Simulation summary

crystal	symmetry	system	functional	remark	E_vac − E_VBM [eV]	experimental value
antimony sulfide (Sb2S3)	-	two-dimensional (2D) nanosheet	r2SCAN+D4	-	5.5	-
Sc3NO3	P21/m	(010) surface, 6.3 Å film	HSE06	-	5.7	-
Ga2TeSe	C2/m	two-dimensional (2D) nanosheet, layer count 1	HSE06+D3(BJ)	-	6.0	-
GaAlSb2(110)	I-42d	8.7 Å thin film	r2SCAN	-	4.9	-
TlHCl2	P21/m	two-dimensional (2D) nanosheet, layer count 1	SCAN+rVV10	-	7.2	-
Ag2CuPS4	I-4	(100) surface, 11.1 Å film	PBEsol	-	5.7	-
InGa2As2Sb(100)	Imm2	8.4 Å thin film	PBEsol	-	4.8	-
MgHgS2(010)	Pmc21	21.0 Å thin film	r2SCAN	-	6.5	-
SnSSe	-	two-dimensional (2D) nanosheet	HSE12	-	6.9	-
Pt2S3Se	-	neutral V_S center (site 1 of 3) in a sheet, 36-atom simulation cell	r2SCAN+D3(BJ)	doubtful	5.8	-
SrTiO3	R-3	(11-20) surface, 10.7 Å film	HSE06	-	6.7	SrTiO3 (cubic perovskite, Pm-3m): ionisation energy = 7.5 eV ((001) face, photoelectron spectroscopy)
Y2ScAlN4(010)	C2/m	6.5 Å thin film	HSEsol	doubtful: the cells may differ in a second way, such as a distortion that only some of them made, so their differences needn't come from the stated change	3.6	-
RbAgO2	Cmcm	(100) surface, 9.3 Å film	LDA	-	4.1	-
K2Pt(311)	Fm-3m	11.3 Å thin film	HISS	-	3.4	-
Pb2SeTe(11-20)	R3m	8.7 Å thin film	HSEsol	-	5.1	-
Si2GeSn(010)	Fmm2	9.7 Å slab, dangling bonds saturated with H	EV93	-	4.2	-
Ga3AlAs4(11-20)	P3m1	6.0 Å thin film	PBE0@PBE	-	6.1	-
Ge2Sb2SeTe4(010)	Cm	8.9 Å thin film	PBEsol	-	4.6	-
ZnInPS	R3m	(11-20) surface, 12.0 Å film	PBEsol	-	5.5	-
CaO2	Immm	(001) surface, 6.8 Å film	HSE06	-	4.6	-
HgZnSe2(110)	I-42d	4.2 Å thin film	N12-SX	-	6.0	-
Nb3TeCl7	-	sheet	LDA	doubtful	5.7	-
orthorhombic BaCu2Se2(001)	-	16.0 Å thin film	HSE06	-	3.4	-
CdHg2Se2Te(110)	Cmc21	6.6 Å thin film	sX-LDA	-	6.1	-